Simulation summary

When a silver-for-copper substitution in alpha-CuInSe2 (1 of 10 replaced) is calculated with PET-OMAD-S+D3(BJ) (machine-learned potential), the substitution energy is 0.24 eV.
We ran optB88-vdW on the magnesium niobium oxide Mg3Nb6O11 (P-3m1) and found that its theoretical largest spacing between adjacent energy levels near the Fermi level is 0.226 eV and its theoretical occupied-unoccupied gap is 0.226 eV.
We ran PET-OMat-S (machine-learned potential) on Sc5Co4Ga (P4/mmm) and found that its softest optical mode frequency at q = 0 (negative if unstable) is 61.04 cm^-1.
When the (100) surface of europium nickel germanide EuNiGe3 (I4mm) (8.6 Å thick film) is calculated with hybrid DFT (HSE06), the theoretical band gap is 0.00 eV. Measurements on bulk EuNiGe3 (I4mm) find a band gap of 0 eV (metallic, no gap).